{"compound": "RuAl2", "space_group": "Fddd", "system": "-1.5% uniaxial strain along [010]", "method": "hybrid DFT (HSE06)", "cell length a [Å]": 4.701, "lattice parameter b [Å]": 7.846, "unit cell dimension c [Å]": 8.775, "density [g/cm3]": 6.362, "average nearest-neighbor distance ⟨dNN⟩ [Å]": 2.564, "minimum first-shell distance around Al [Å]": 2.564, "experimental value": "RuAl2 (Fddd): a = 4.715 Å (on the paper's own axes); unstrained RuAl2 (Fddd): density = 6.206 g/cm³ (X-ray)"}